| formula | space group | system | method | remark | result | expt. |
|---|---|---|---|---|---|---|
| NbSe8W3 | Imm2 | pressure: 2 GPa | PBE+D3(BJ) | - | maximum first-shell Se–neighbour separation r_max 2.571 Å; volume change -3.390 % | - |
| BrGa2N | P3m1 | - | HSEsol | - | theoretical smallest valence-to-conduction band gap at the same k-point 0.595 eV | - |
| wurtzite zinc(II) oxide | - | (11-20) biaxial strain, ε = +1.5% | DFT-PBE | - | total energy per atom referenced to zero strain 3.008 meV atom⁻¹; mean in-plane normal stress in the tension-positive convention 2.760 GPa | - |
| AlLi2NiO4 | C2/m | (001) biaxial strain, ε = +1.5% | DFT-PBEsol | - | maximum first-shell Ni–neighbour separation r_max 1.986 Å; perpendicular strain ε_⊥ along the (001) normal -0.939 % | - |
| Al4MoTi | Amm2 | (010) biaxial strain, ε = -1% | DFT-PBEsol | - | atomic volume 15 A^3/atom | - |
| NbO8Zr3 | P-4m2 | (001) biaxial strain, ε = -1% | DFT-PBEsol | doubtful | density of states within about 0.4 eV of the Fermi energy 0.259 states/eV per atom; total energy per atom referenced to zero strain 4.267 meV atom⁻¹ | - |
| C3Si5 | Pm | - | DFT (LDA) | - | density of states within about 0.2 eV of the Fermi energy 0.139 states/eV per atom | - |
| m-hafnium dioxide | - | (001) biaxial strain, ε = -2% | DFT-PBE | - | average electron effective mass 1.47 m_0 | - |
| β-Si3N4 | P63/m | +3.6% biaxial strain in the (0001) plane | SevenNet-l3i5 (machine-learned potential) | - | total energy per atom referenced to zero strain 42.99 meV atom⁻¹; mean in-plane normal stress in the tension-positive convention 17.23 GPa | - |
| MgGeO2 | P3m1 | - | DFT-PBE | - | atomic volume 16 A^3/atom | - |
| AsIn3Sb2 | Imm2 | (001) biaxial strain, ε = +0.75% | DFT-PBEsol | - | atomic volume 33 A^3/atom | - |
| Fe7Pd | Im-3m | - | EAM (force field) | - | compression modulus 176 GPa | - |
| GeN2OSi | P21 | - | DFT-PBE | - | atomic volume 13 A^3/atom | - |
| fluorite-type CoSi2 | Fm-3m | at 1.5 GPa | GFN1-xTB (tight binding) | - | atomic volume 14 A^3/atom | CoSi2 (Fm-3m) at ambient pressure: volume = 12.87 Å³/atom (diffraction) |
| BiGe2Sb3Se8 | Cm | - | rev-vdW-DF2 | - | formation energy -0.3 eV per atom | - |
| Hg4ZnSe5 | R3m | - | DFT-PBEsol | - | theoretical E_g 0.0 eV | - |
| YNbO4 (yttrium niobate) | I-4m2 | pressure: 4 GPa | PET-MAD-S 1.6+D3(BJ) (machine-learned potential) | - | atomic volume 14 A^3/atom | YNbO4 (C2/c) at ambient pressure: volume = 12.22 Å³/atom (diffraction) |
| NbWMo2S8 | Cm | at 6 GPa | DFT (r2SCAN) | - | theoretical E_g 0.0 eV | - |
| PtTe2 (platinum ditelluride) | - | two-dimensional crystal, +1% in-plane biaxial strain | revPBE | without LO-TO splitting | top zone-centre optical mode 170 cm⁻¹ | - |
| AsGa3Sb2 | Imm2 | under uniaxial strain of -2.4% in the [100] direction | DFT-PBE | - | lowest zone-centre optic mode frequency (negative when imaginary) 53.51 cm⁻¹ | - |
| Pb2TiSnO6 | P4/mmm | - | MS2 | - | theoretical E_g 2.1 eV | - |
| Cd6Se5Te | R3 | - | bond-order (force field) | without LO-TO splitting | top zone-centre optical mode 225 cm⁻¹ | - |
| Pt2PdNiSi4 | Pm | -1.5% biaxial strain in the (001) plane | DFT-PBEsol | - | density of states within about 0.2 eV of the Fermi energy 0.277 states/eV per atom; total energy per atom referenced to zero strain 5.859 meV atom⁻¹; mean in-plane normal stress in the tension-positive convention -4.373 GPa | - |
| w-BN | P63mc | -3% uniaxial strain along [0001] | PBEsol+D3(BJ) | - | lowest zone-centre optic mode frequency (negative when imaginary) 468.2 cm⁻¹; mean high-frequency relative permittivity 4.601 | unstrained BN (cubic): electronic permittivity = 4.5 (polycrystal, 298 K, hot-pressed compact of crystallites, infrared reflectivity oscillator analysis) |